Computed values

Compound & Space group & System & Method & Result & expt. \\
\hline
As$_{2}$BRb$_{3}$ & C2/c & at 3 GPa & hybrid DFT (HSE06) & lattice parameter along the a axis 9.397 Å; cell parameter along the b axis 9.030 Å; cell parameter along the c axis 9.327 Å; volumetric mass density 3.758 g/cm^3; average nearest-neighbour interatomic distance 2.518 Å; shortest As–neighbor distance in the first coordination shell 1.852 Å & As2BRb3 (C2/c): a = 9.772, b = 9.443, c = 9.649 Å (on the paper's own axes); As2BRb3 (monoclinic, C2/c) at ambient pressure: density 3.334 g/cm³ (single crystal, X-ray density) \\
C$_{4}$Ti$_{2}$VW & R3m & - & DFT (r2SCAN) & lattice parameter along the a axis 3.033 Å; cell parameter along the c axis 29.75 Å; volumetric mass density 7.959 g/cm^3; average nearest-neighbour interatomic distance 2.136 Å & - \\
GaTi$_{5}$ & Cmmm & +2% uniaxial strain along [001] & DFT (r2SCAN) & lattice parameter along the a axis 4.007 Å; cell parameter along the b axis 12.19 Å; cell parameter along the c axis 4.086 Å; volumetric mass density 5.142 g/cm^3; average nearest-neighbour interatomic distance 2.842 Å; shortest Ti–neighbor distance in the first coordination shell 2.833 Å & - \\
Cd$_{2}$HgS$_{6}$Zn$_{3}$ & P3m1 & - & hybrid DFT (HSE06) & lattice parameter along the a axis 3.991 Å; cell parameter along the c axis 19.75 Å; volumetric mass density 4.960 g/cm^3; average nearest-neighbour interatomic distance 2.409 Å & - \\
CoMn$_{2}$Sn & F$\bar{4}$3m & -1% biaxial strain in the (111) plane & DFT (r2SCAN) & lattice parameter along the a axis 6.179 Å; volumetric mass density 8.098 g/cm^3; average nearest-neighbour interatomic distance 2.660 Å; shortest Sn–neighbor distance in the first coordination shell 2.667 Å; longest Sn bond length in the first coordination shell 2.700 Å; out-of-plane strain ε$_{⊥}$ for the (111) orientation 0.769 % & unstrained CoMn2Sn (F-43m): a = 6.059 Å (polycrystal, powder XRD) \\
Ru$_{2}$Si & Fm$\bar{3}$m & - & DFT-PBEsol & lattice parameter along the a axis 5.568 Å; volumetric mass density 8.858 g/cm^3; average nearest-neighbour interatomic distance 2.411 Å; shortest Si–neighbor distance in the first coordination shell 2.411 Å; longest Si bond length in the first coordination shell 2.411 Å & Ru2Si (orthorhombic, Pnma): density 9.75 g/cm³ \\
wurtzite BP & - & +1% uniaxial strain along [11-20] & DFT (r2SCAN) & lattice parameter along the a axis 3.193 Å; cell parameter along the c axis 5.288 Å; volumetric mass density 2.956 g/cm^3; average nearest-neighbour interatomic distance 1.958 Å; shortest P–neighbor distance in the first coordination shell 1.958 Å; longest P bond length in the first coordination shell 1.980 Å & unstrained BP (cubic, F-43m): density 2.97 g/cm³ (theoretical density) \\
ScZrW4 & F-43m & -0.75% biaxial strain in the (111) plane & DFT (r2SCAN) & lattice parameter along the a axis 7.593 Å; volumetric mass density 13.22 g/cm^3; average nearest-neighbour interatomic distance 2.827 Å; shortest W–neighbor distance in the first coordination shell 2.666 Å; longest W bond length in the first coordination shell 2.703 Å; out-of-plane strain ε$_{⊥}$ for the (111) orientation 0.652 % & - \\